| Crystal | Space group | Case | Theory | Remark | Calculated band gap [eV] | experiment |
|---|---|---|---|---|---|---|
| (001)-oriented Ca₂In₂Bi₃ surface | #12 | film 10.5 angstroms in thickness | r²SCAN+D3(BJ)+SOC | - | 0.00 | - |
| BiF2Cl | Cmcm | (001) surface, 7.2 Å film | PBEsol | - | 3.21 | - |
| MgBi2O6 | P42/mnm | (001) surface, 4.9 Å film | r2SCAN | - | 0.92 | MgBi2O6 (P42/mnm): optical gap 1.8 eV (at an unstated temperature, on a degenerate n-type polycrystal) |
| Mg3TaPd4 | P4/mmm | (110) surface, 4.1 Å film | HSE12s | - | 0.00 | - |
| SbSe2 | R-3m | sheet, 2 layers | HSE06+D3(BJ) | - | 0.00 | - |
| (110)-oriented MnNiN₂ surface | #122 | film 6.0 angstroms in thickness | r2SCAN | - | 0.00 | - |
| (10-10)-oriented V₃Cr₃Ge₂ surface | #155 | film 9.4 angstroms in thickness | HSE06 | - | 0.00 | - |
| (010)-oriented FePd₃Cu surface | #63 | film 8.9 angstroms in thickness | HSE06 | - | 0.00 | - |
| SnSi₃Ge₄C₈ | #42 | - | evGW@r²SCAN | - | 2.33 | - |
| (100)-oriented PtNi₃ surface | #139 | film 3.6 angstroms in thickness | PBEsol+SOC | - | 0.00 | - |
| Ca2Ta2O7 | C2/m | (110) surface, 16.3 Å film | HSE06 | - | 5.69 | - |
| (001)-oriented ZrInSn surface | #63 | film 4.2 angstroms in thickness | HSE06 | - | 0.00 | - |
| LaYSb | #129 | - | HISS | - | 0.00 | - |
| (11-20)-oriented In₃GaAs₄ surface | #156 | film 10.5 angstroms in thickness | HISS+SOC | - | 1.65 | bulk In0.75Ga0.25As (alloy, F-43m): band gap 0.57 eV (12 K, band-to-band photoluminescence peak) |
| YNbSi | #129 | - | r2SCAN | - | 0.00 | - |
| (10-10)-oriented LaCu₃Ge₂ surface | #194 | film 7.1 angstroms in thickness | HSE06 | - | 0.00 | - |
| Rb2NaP | P63/mmc | (10-10) surface, 9.1 Å film | sX-LDA | doubtful: the gap is so narrow that the bands may be crossed or inverted | 0.06 | - |
| MgZnGa₄Se₆Te₂ | #5 | - | HSE12 | - | 2.15 | - |
| (100)-oriented Pd₂PtSn₂ surface | #36 | film 4.3 angstroms in thickness | LDA | - | 0.00 | - |
| HgZnS2 | Pmn21 | (010) surface, 8.0 Å film | HSE06 | - | 2.32 | - |
| (110)-oriented Cs₂Ni₃S₄ surface | #69 | film 5.0 angstroms in thickness | HSE06 | doubtful: the cells may differ in a second way, such as a distortion that only some of them made, so their differences needn't come from the stated change | 1.45 | - |
| Ni8Al | I4/mmm | (001) surface, 5.2 Å film | HISS | - | 0.00 | - |
| LiSbO₃ | #167 | - | HISS | - | 4.87 | - |
| TlHgInBrCl₅ | #1 | - | HSE06 | - | 3.58 | - |